Calculated properties

Formula  Symmetry  System  Theory  Remark  Result  measured
B1 InN  -  under biaxial strain of +0.8% in the (001) plane  DFT-PBEsol  -  ρ 8.487 g cm⁻³; avg. NN distance r_NN 2.304 angstrom; shortest In nearest-neighbour distance 2.304 angstrom; first-shell In bond distance (max.) 2.339 angstrom; out-of-plane strain normal to (001) -0.693 %  unstrained InN (P63mc): density 6.88 g/cm³
ordered Sn0.5Ge2.5N4  Pm  (001) in-plane biaxial strain of -3.6%, no out-of-plane cell relaxation  DFT-r2SCAN  -  avg. NN distance r_NN 1.822 angstrom; shortest Sn nearest-neighbour distance 1.958 angstrom; first-shell Sn bond distance (max.) 2.024 angstrom  -
PbSiCl6  C2  uniaxial [100] strain of +1.2%  HSE06@PBE  -  theoretical direct gap E_g,dir 4.785 eV  -
WMoSeSTe2  P3m1  under biaxial strain of +1.5% in the (0001) plane  rev-vdW-DF2  -  out-of-plane strain normal to (0001) -0.701 %  -
kesterite-type Cu2ZnSnS4  -  -  PET-OMAD-S+D3(BJ) (machine-learned potential)  -  volume per atom 18.8 Å³/atom  volume 20.02 Å³/atom (293 K, diffraction)
GaAlB2N4  Amm2  -  DFT-r2SCAN  -  volume per atom 8.2 Å³/atom  -
Cd3CS  Pmmm  -  DFT-PBE  -  DOS within ~0.2 eV of E_F 0.057 states/eV per atom  -
ScGe2SbSe5  P3m1  -  r2SCAN+rVV10  doubtful  conduction-band effective mass 0.29 m₀  -
Li2ZrSO6  R3  -  DFT-PBEsol  -  volume per atom 9.1 Å³/atom  -
Sr3NCl3  Pm-3m  -  RPBE+D3  -  conduction-band effective mass 0.50 m₀  -
YAl2N3  Cm  -  DFT-PBE  -  volume per atom 12.8 Å³/atom  -
AlBN2  R3m  under biaxial strain of +2% in the (0001) plane  DFT-PBE  -  volume per atom 8.6 Å³/atom  -